DFT results

DFT (r2SCAN) run on rooseveltite (BiAsO4) finished: volume = 13 Å³ per atom [experimental value: volume = 13.35 Å³/atom (diffraction)]
r2SCAN+rVV10 run on K2W4O13 in P-3, No. 147 finished: volume = 14 Å³ per atom
r2SCAN+rVV10 run on Y4CuTe3 in Pm-3m, No. 221 finished: volume = 28 Å³ per atom
DFT (r2SCAN) run on BaZn(BO3)F in P-6, No. 174 finished: volume = 14 Å³ per atom [experimental value: volume = 13.59 Å³/atom (diffraction)]
r2SCAN+D4 run on 1T-NbS2 finished: volume = 20 Å³ per atom
DFT (r2SCAN) run on Cu3VO4 in P-43n, No. 218 finished: volume = 11 Å³ per atom
rev-vdW-DF2 run on CuGaSe2 in P2/m, No. 10 finished: volume = 22 Å³ per atom [experimental value: CuGaSe2 (I-42d): volume = 21.76 Å³/atom (293 K, diffraction)]
r2SCAN+rVV10 run on RbSc13Hf6S32 in P-1, No. 2 finished: volume = 23 Å³ per atom
r2SCAN+rVV10 run on MgSi4C3N2 in I-4m2, No. 119 finished: volume = 10 Å³ per atom
r2SCAN+U run on double perovskite La2CoTiO6 finished: volume = 12 Å³ per atom
DFT (r2SCAN) run on CsHf2N3 in P63/mmc, No. 194 finished: volume = 15 Å³ per atom
r2SCAN+rVV10 run on Hg2(HF)(OH)2F2 in P21, No. 4 finished: volume = 12 Å³ per atom
r2SCAN+rVV10 run on ordered OsSb0.5P3.5 in P1, No. 1 finished: volume = 17 Å³ per atom
DFT (r2SCAN) run on Mg2CdS3 in C2/m finished: volume = 19 Å³ per atom
r2SCAN+rVV10 run on CoAl2Te4 in P-3m1, No. 164 finished: volume = 28 Å³ per atom
r2SCAN+rVV10 run on MgAl4O2N4H2 in P-3m1, No. 164 finished: volume = 10 Å³ per atom
r2SCAN+U run on LuCuO3 in Pnma, No. 62 finished: volume = 11 Å³ per atom
DFT (r2SCAN) run on TiO2 in Cmcm, No. 63 finished: volume = 12 Å³ per atom [experimental value: TiO2 (P42/mnm): volume = 10.39 Å³/atom (300 K, diffraction)]
r2SCAN+U run on AlTi15O32 in I-4m2 finished: volume = 11 Å³ per atom
r2SCAN+U run on Y16Ni15ThO56 in R-3m, No. 166 finished: volume = 11 Å³ per atom
hybrid DFT (HSE06) run on Ta2Te2O11 in C2/c, No. 15 finished: volume = 12 Å³ per atom
r2SCAN+U+rVV10 run on Mo2Re2O13 in Cmc21, No. 36 finished: volume = 13 Å³ per atom
r2SCAN+rVV10 run on VO2F in Cc, No. 9 finished: volume = 12 Å³ per atom
hybrid DFT (HSE06) run on AgScHfSe2S2 in P4122, No. 91 finished: volume = 24 Å³ per atom
DFT (r2SCAN) run on PdPtIn2 in Fm-3m, No. 225 finished: volume = 18 Å³ per atom
DFT (r2SCAN) run on WGeSi in P4/nmm, No. 129 finished: volume = 15 Å³ per atom
DFT (r2SCAN) run on Ga2Ti5O3 in P3m1, No. 156 finished: volume = 13 Å³ per atom
r2SCAN+rVV10 run on Ti13Se8S18 in P-3m1, No. 164 finished: volume = 20 Å³ per atom
r2SCAN+D4 run on La3N2F2 in R-3m, No. 166 finished: volume = 18 Å³ per atom
r2SCAN+rVV10 run on NaMg4Al in P-6m2, No. 187 finished: volume = 23 Å³ per atom
DFT (r2SCAN) run on Ba4Sc2Hf2O11 in C2, No. 5 finished: volume = 15 Å³ per atom
hybrid DFT (HSE06) run on Zr3Sn7O20 in P2/m, No. 10 finished: volume = 12 Å³ per atom